Calculated properties

LiAsF6 in No. 148 | GGA-PBE | lowest optical phonon at the zone centre (negative if imaginary) 71.16 cm⁻¹ | mean electronic relative permittivity 2.001 | long-wavelength refractive index (mean over directions) 1.415 | birefringence (extraordinary less ordinary index) 0.000
GeGaSbS4 in No. 119 | LDA | volume 20.3 Å³/atom
Zr4AlSiC2 in No. 6, at 20 GPa | LDA | calculated band gap 0.00 eV
α-LiIO3, +1% biaxial strain in the (0001) plane | GGA-PBE | strain normal to the (0001) plane -0.067 %
In2GaAlSe6 in No. 187 | GGA-PBEsol (remark: without LO-TO splitting) | top optical phonon 352 cm-1
Zr5TiCr4Ga6 in No. 38 | GGA-PBE | energy of formation -0.30 eV/atom
KRbPb2O3 in No. 166 | MACE-MPA-0 (machine-learned potential) | elastic constant C44 6.14 GPa | Poisson's ratio (Hill average) 0.210 | longitudinal speed of sound in a polycrystal 2.473 km/s | transverse speed of sound in a polycrystal 1.498 km/s | elastic Debye temperature 166.4 K
ScIn2GaN4 in No. 156, -2.4% biaxial strain in the (0001) plane | HSE | calculated band gap 1.84 eV
MgHgS2 in No. 160 | PET-MAD-S 1.6 (machine-learned potential) | energy of formation -0.94 eV/atom
Sc2RuN2O2 in No. 187 | MACE-MPA-0 (machine-learned potential) | lowest optical phonon at the zone centre (negative if imaginary) -109.5 cm⁻¹
alpha-CsCl in Pm-3m, -1.5% biaxial strain in the (001) plane | GGA-PBEsol | calculated band gap 5.12 eV; vs observed: unstrained CsCl (Pm-3m): band gap 8.3 eV
KCu2VSe4 in No. 40, -1% biaxial strain in the (100) plane | GGA-PBE | lattice constant a 7.801 Å | lattice constant b 18.72 Å | lattice constant c 5.566 Å | density 4.356 g/cm³ | mean distance to the nearest neighbour 2.484 Å | shortest distance from Se to its first shell of neighbours 2.301 Å; vs observed: KCu2VSe4 (Ama2): a = 7.58, b = 18.484, c = 5.565 Å (293 K, diffraction, on the paper's own axes)
Hf4CoIr3Sb4 in No. 215, -1.5% uniaxial strain along [111] | MACE-MPA-0 (machine-learned potential) | volume 20.4 Å³/atom
BiCr6SbO12 in F-43m | PBE+U | volume 12.3 Å³/atom
Zn4TeSe2S in P-42m | PW91 | elastic Debye temperature 252.8 K
L12 Ti3Au | GGA-PBE | bulk modulus 134 GPa
fluorite-type CoSi2, -1.5% biaxial strain in the (110) plane | vdW-DF2 | density of states within about 0.2 eV of the Fermi level 0.386 states/eV per atom | mean Fermi velocity 6.792 10⁵ m/s | energy relative to the unstrained cell 5.062 meV/atom | mean in-plane stress, positive in tension -4.078 GPa
CdI2, free-standing 2D crystal | MS2 | electron affinity 3.70 eV
zinc-blende GaN in F-43m, -1.2% biaxial strain in the (110) plane | GGA-PBE | calculated smallest direct gap 1.507 eV; vs observed: unstrained GaN (zincblende, F-43m): band gap 3.3 eV (0 K)
trigonal BaSi2 in No. 164 | PW91 | lowest optical phonon at the zone centre (negative if imaginary) 138.1 cm⁻¹
Fe2NiSn in Ama2 | GGA-PBE | density of states at the Fermi level 0.763 states/eV per atom | spin polarisation near the Fermi level -28.15 % | largest spin moment on one atom 2.488 μB
Sn2NbTiO6 in No. 107 | PET-MAD-S 1.6 (machine-learned potential) | volume 13.3 Å³/atom
HfSi2 in No. 70 | GGA-PBE | density 8.019 g/cm³ | mean distance to the nearest neighbour 2.639 Å | lattice constant a 5.058 Å | lattice constant b 8.628 Å | lattice constant c 8.909 Å | mean distance from the Hf site to its 14 nearest neighbours 2.967 Å; vs observed: HfSi2 (Cmcm): density 8.03 g/cm³ (theoretical density)
Ag6GeMoS8 in No. 6 | HSE06@PBE | calculated band gap 1.47 eV